Calculated properties

| compound | symmetry | system | experimental value | theory | remark | result |
|---|---|---|---|---|---|---|
| Mn4SiB4 | Immm, orthorhombic | - | - | r2SCAN meta-GGA | the magnetic order is undecided | net spin moment 0.00 μB per atom |
| HfPtSn | F-43m | - | volume = 20.94 Å³/atom (diffraction) | r2SCAN meta-GGA | - | average volume per atom 21.2 Å3/atom |
| ZnCu4PdSb(001) | P4/nmm, tetragonal | slab: large | - | RPBE | - | RPBE adsorption energy of S 0.49 eV |
| In2FeTi2 | I4/mmm, tetragonal | - | - | r2SCAN meta-GGA | - | net spin moment 0.00 μB per atom |